First-principles data

We ran MACE-MPA-0 (machine-learned potential) on RbCaIrH6 (space group F-43m) and found that its lowest zone-center optical phonon frequency (negative if imaginary) is 116.6 cm-1.
When ZrV3N4 (space group I4/mmm) is calculated with DFT-r2SCAN, the formation energy from the elements is -1.25 eV atom⁻¹.
We ran DFT (LDA) on Ba2AuO2Cl (space group R-3m) (remark: doubtful) and found that its hole eff. mass (directional harmonic avg.) is 4.022 mₑ.
We ran DFT-HSE06 on PbSb2O6 (space group C2/m) and found that its computed electronic band gap is 2.52 eV. When PbSb2O6 (P-31m) is measured, the optical gap is 3.54 eV (taking the edge as indirect, at an unstated temperature, by diffuse reflectance, on a powder).
When VRe (space group Pm-3m) is calculated with rSCAN, the D(E) averaged from about 0.2 eV below to about 0.2 eV above E_F is 0.455 states/eV per atom and the mean carrier speed at the Fermi energy is 5.244 10⁵ m/s.
When GaAl2P3 (space group Imm2) is calculated with PET-MAD-S 1.6 (machine-learned potential), the average lattice thermal conductivity at room temperature is 42.49 W/m-K and the orientation-averaged phonon thermal conductivity at room temperature for isotopically pure material is 43.53 W/m-K.
When Al3PAsSb (space group Cm) is calculated with DFT-r2SCAN, the computed direct gap E_g,dir is 1.220 eV.
When ZrSiN2O (space group Cc) is calculated with DFT-PBEsol, the mean long-wavelength refractive index is 2.098.
We ran PET-OMat-S (machine-learned potential) on triclinic CaGe2O5 ((100)-plane biaxial strain: +2%, cell clamped out of plane) (remark: without LO-TO splitting) and found that its ω_max(Γ) is 766 cm-1.
When NiAl (space group Pmmn) is calculated with MEAM (force field), the cell volume per atom is 12.3 Å³ per atom. In experiments on NiAl (Pm-3m), the volume is 11.96 Å³/atom (diffraction).
When ZrSi5C4Ge2 (space group P3m1) is calculated with DFT-r2SCAN, the lowest zone-center optical phonon frequency (negative if imaginary) is 26.27 cm-1.
We ran DFT-PBEsol on HfCuCd (space group P4/nmm) and found that its formation energy from the elements is 0.13 eV atom⁻¹.
We ran PET-OMat-S (machine-learned potential) on AlN (uniaxial [0001] strain of +1%) (remark: without LO-TO splitting) and found that its ω_max(Γ) is 699 cm-1. Experiment gives AlN (F-43m) a highest zone-centre phonon of 646 cm⁻¹ (film, infrared spectroscopic ellipsometry).
We ran DFT-HSE06 on Sr2CuAgP2 (space group P-6m2) and found that its computed direct gap E_g,dir is 1.070 eV and its hole eff. mass (directional harmonic avg.) is 0.153 mₑ.
We ran DFT-HSE06 on Ca2AuCuP2 (space group P-6m2) (+0.5% equibiaxial strain in (10-10)) and found that its lowest zone-center optical phonon frequency (negative if imaginary) is 75.94 cm-1.
We ran DFT-r2SCAN on SrTaO3 (space group P4/mbm) and found that its formation energy from the elements is -3.12 eV atom⁻¹.
We ran r2SCAN+SOC on CdHg3ZnSe5 (space group Imm2) and found that its formation energy from the elements is -0.48 eV atom⁻¹.
When Ra2SrWO6 (space group C2/m) is calculated with DFT-PBEsol, the total (electronic + ionic) dielectric constant is 28.3.
When body-centered cubic Ta ((111)-plane biaxial strain: -1.5%, cell clamped out of plane) is calculated with DFT-r2SCAN, the ρ_ph(300 K) in the ab plane is 12.84 uOhm cm, the phonon-limited resistivity along the c axis at room temperature is 12.79 uOhm cm, the λ is 0.980 and the mean free path of electrons at room temperature is 3.636 nm. Experimentally, unstrained Ta (Im-3m) has an electron–phonon coupling constant of 0.78 (inversion of superconducting tunnelling spectra). Experimentally, unstrained Ta (bcc, Im-3m) has a resistivity of 12.45 μΩ cm (298 K) and a resistivity of 12.4 μΩ cm (293 K).
We ran DFT-PBEsol on PbHg4Te3Se2 (space group C2/m) and found that its formation energy from the elements is -0.13 eV atom⁻¹.
When Li2MgZnSb2 (space group P-4m2) is calculated with LC-ωPBE, the computed direct gap E_g,dir is 5.232 eV.
When CuAgIn4 (space group P4/mmm) is calculated with WC, the D(E) averaged from about 0.2 eV below to about 0.2 eV above E_F is 0.358 states/eV per atom.
We ran MACE-MPA-0+D3(BJ) (machine-learned potential) on SrScAgTe3 (space group Cmcm) and found that its Hill-averaged shear modulus G_H is 20.72 GPa, its VRH-averaged elastic modulus E is 53.25 GPa, its polycrystalline Poisson's ratio ν (Hill average) is 0.285, its longitudinal sound velocity v_l (polycrystalline) is 3.328 km/s, its polycrystalline shear wave velocity is 1.825 km/s and its θ_D from elastic constants is 200.1 K.
We ran DFT-r2SCAN on cubic perovskite CsCaBr3 (uniaxial [001] strain of -0.5%) and found that its cell volume per atom is 37.2 Å³ per atom.
When AgLa2Y (space group P4mm) (on the lattice of MgLa2Y) is calculated with DFT-r2SCAN, the resistivity–mean free path product in the basal plane is 11.48 10⁻¹⁶ Ω m² and the ρλ product along [001] is 19.17 10⁻¹⁶ Ω m².
We ran MS2 on Zr2VAl3 (space group R-3m) (uniaxial [0001] strain of -1.2%) and found that its computed electronic band gap is 0.00 eV.
When MgBeGe2AsP3 (space group P1) is calculated with DFT-r2SCAN, the average electron effective mass is 0.24 mₑ.
We ran DFT (LDA) on MgSn2S3 (space group I4/mmm) (remark: doubtful: the gap is so narrow that the bands may be inverted) and found that its hole eff. mass (directional harmonic avg.) is 0.173 mₑ.
We ran EAM (force field) on AgCu2Al (space group P-6m2) and found that its cell volume per atom is 14.6 Å³ per atom.
We ran r2SCAN+D3(BJ)-ATM on Mg3HfZrTiN6 (space group C2) and found that its computed electronic band gap is 1.12 eV.
We ran DFT (LDA) on Cd2Hg3Te5 (space group R3m) (remark: doubtful: it includes the strain energy of another functional's geometry) and found that its formation energy from the elements is -0.21 eV atom⁻¹.
When HfTa2WO10 (space group P4mm) (applied [110]–[001] shear of +3.6%) is calculated with DD-RSH-CAM, the computed electronic band gap is 4.48 eV.